DFT results

Formula, Space group, Case, Theory, Remark, Result, expt.
UAs2 (uranium diarsenide), #129, -, HSE, -, theoretical band gap 0.0 eV, "band gap = 0 eV (a metal, no gap)"
LaOs2GaCuC, P4mm, -, HSE, -, theoretical band gap 0.0 eV, -
Ta5Pt, C2/m, "(100) surface, 4.8 Å film", SG4, doubtful, density of states within about 0.2 eV of the Fermi level 1.300 states/eV per atom, -
CaNbRh2, #123, -, r2SCAN+D3(BJ), -, volume 18 Å³/atom, -
PbCdZn2Se4, I-4, -, r²SCAN, -, hole mass (harmonic mean over directions) 0.694 m_e, -
LuNiGa2, #63, -, MVS, -, theoretical band gap 0.0 eV, -
Ge8Si5C3, Cm, -, HSE, -, density of states within about 0.4 eV of the Fermi level 0.055 states/eV per atom, -
Ta2Al, I41/amd, -, TM, -, density of states within about 0.4 eV of the Fermi level 0.512 states/eV per atom, -
TlAlPo2(100) surface, #140, 8.6 Å film, r²SCAN, -, electron affinity 4.5 eV, -
CoNi2Pd4Sb, #123, -, GGA-PBEsol, -, magnetic moment 0.5 μB/atom, -
Ruddlesden-Popper Ba2SnO4, I4/mmm, "Sr substituting for Ba, 1 in 10", GGA-PBEsol, -, substitution energy 0.1 eV, -
TiW2NbO8, #44, -, r²SCAN, -, density of states within about 0.4 eV of the Fermi level 0.420 states/eV per atom, -
SrO4Cl2, #68, "atomically thin sheet, 1 layer", PBEsol+D3, -, cleavage energy 0.4 J/m2, -
Ti7WC6N2, #6, "Ti-site Hf (site 1 of 7), 1 in 14", HSE, -, density of states within about 0.4 eV of the Fermi level 0.236 states/eV per atom, -
Hf2ZrNi, P4/mmm, "(110) surface, 8.9 Å film", PET-OMat-S (machine-learned potential), -, surface energy 1.4 J/m2, -
Sc2Te3 (scandium(III) telluride), #2, "Te-site Bi (site 1 of 6), 1 in 24", optB88-vdW, -, theoretical gap between filled and empty levels 0.000 eV, -
Ag6ZnGa5, C2/m, "(010) surface, 13.1 Å film", GGA-PBEsol, -, density of states within about 0.2 eV of the Fermi level 0.340 states/eV per atom, -
RbNaPb2As2, #156, "Pb-site Bi (site 2 of 2), 1 in 8", r2SCAN+SOC, -, theoretical gap between filled and empty levels 0.000 eV, -
Rh4CuAl3, #47, "Rh-site Pt (next to 8 Al and 6 Rh), 1 in 16", r²SCAN, -, lattice constant a 2.975 Å; lattice constant b 4.197 Å; lattice constant c 8.397 Å; mean distance from the doped site to its 14 nearest neighbours 2.760 Å; change in volume per atom 0.455 %, -
IrAsTe, #198, -, PET-OMAD-S (machine-learned potential), -, volume 20 Å³/atom, -
MnCo2, #227, "Mn-site Fe, 1 in 8", DFT-LDA, doubtful: it includes the strain energy of another functional's geometry, substitution energy -0.3 eV, -
Ca2Zn2In, P4/mbm, -, SG4, -, density of states within about 0.4 eV of the Fermi level 0.590 states/eV per atom, -
Sn2InSbTe5, #4, -, optPBE-vdW, -, theoretical smallest direct gap 0.973 eV, -
MgLa3Al2(11-20) surface, #164, 8.0 Å film, PET-OMat-S (machine-learned potential), -, surface energy 0.8 J/m2, -
PtPd4Bi, -, "(010)-oriented film, about 8 Å thick (on the ordered crystal's own axes)", HSE, -, theoretical band gap 0.0 eV, -
Ta3Si, #1, "Ta-site Nb (4-fold site), 1 in 24", GGA-PBEsol, doubtful: it relaxed to a cell whose proportions differ from the given one's by over 8%, density of states within about 0.4 eV of the Fermi level 0.674 states/eV per atom, -
BaCaCdAs2, Cmc21, "(100) surface, 8.8 Å film", DFT-LDA, -, theoretical smallest direct gap 0.632 eV, -
BaCaCuO3(100) surface, #12, 6.2 Å film, HSE, -, theoretical band gap 0.0 eV, -
A15 V3Co, -, "Co-site Re, 1 in 8", r²SCAN, -, density of states within about 0.4 eV of the Fermi level 0.864 states/eV per atom, -
Ru3Sn7, #229, "Sn-site Sb (4-fold site), 1 in 28", r²SCAN, -, lattice constant a 9.399 Å; mean distance from the doped site to its 4 nearest neighbours 2.730 Å; change in volume per atom -0.193 %, -
rock-salt ScSe, Fm-3m, "Zr substituting for Sc, 1 in 16", r²SCAN, -, density of states within about 0.4 eV of the Fermi level 0.636 states/eV per atom, -
WCr4Al, #216, "Cr-site Co, 1 in 16", GGA-PBEsol, -, density of states within about 0.4 eV of the Fermi level 0.832 states/eV per atom, -